compound	space group	system	theory	remark	result	measured
SnHfSr₃O₇	I4mm, No. 107	-	rSCAN	doubtful: it includes the strain energy of another functional's geometry	energy of formation -3.13 eV per atom	-
Ga₄Sb₃P	P4̄3m, No. 215	-	DFT-PBE	doubtful	density of states within about 0.2 eV of the Fermi level 0.014 states/eV per atom	-
Mg5HgSe5Te	P3m1	-	PET-OMat-S (machine-learned potential)	-	elastic constant C44 12.41 GPa	-
alpha-moly disilicide	-	under biaxial strain of +1.5% in the (110) plane	DFT-PBE	-	density of states within about 0.2 eV of the Fermi level 0.095 states/eV per atom; energy relative to the unstrained cell 9.359 meV/atom; mean in-plane stress, positive in tension 7.223 GPa	-
WPBr	P6̄m2, No. 187	-	DFT (LDA)	doubtful: it includes the strain energy of another functional's geometry	energy of formation -0.06 eV per atom	-
vacancy-ordered double perovskite Cs2WCl6	Fm-3m	-	DFT-PBE	-	density of states within about 0.2 eV of the Fermi level 1.475 states/eV per atom; shear modulus (Hill average) 4.15 GPa; Young's modulus (Hill average) 10.71 GPa; elastic constant C11 12.98 GPa; elastic constant C12 6.34 GPa; elastic constant C44 4.81 GPa	-
cerium(IV) oxide	I4₁/amd, No. 141	-	B3LYP+D3(BJ)-ATM	-	calculated band gap 3.80 eV	CeO2 (Fm-3m): band gap = 3.19 eV
Mn2Sb	P4/nmm	+4.5% shear strain between [001] and [110]	DFT-PBEsol	not the ground state	net moment 1.67 μB per atom	unstrained Mn2Sb (Cu2Sb (C38) type, P4/nmm): saturation moment per atom = 0.624 μB (extrapolated to 0 K, magnetization)
NiPtCoFe	Pmm2, No. 25	under uniaxial strain of +0.8% in the [010] direction	DFT-PBE	-	net moment 1.37 μB per atom	unstrained Fe0.25Co0.25Ni0.25Pt0.25 (alloy, Fm-3m): saturation moment per atom = 1.464 μB (magnetization isotherm at 50 K)
ScTaAl2	Pmn21	-2% biaxial strain in the (001) plane	LAK	-	density of states within about 0.2 eV of the Fermi level 0.582 states/eV per atom	-
TaSbO₅	Amm2, No. 38	-	SCAN	-	volume 13.6 Å³ per atom	-
ScY2AlO6	R3	-	DFT-PBE	-	hole mass (harmonic mean over directions) 1.984 m_e	-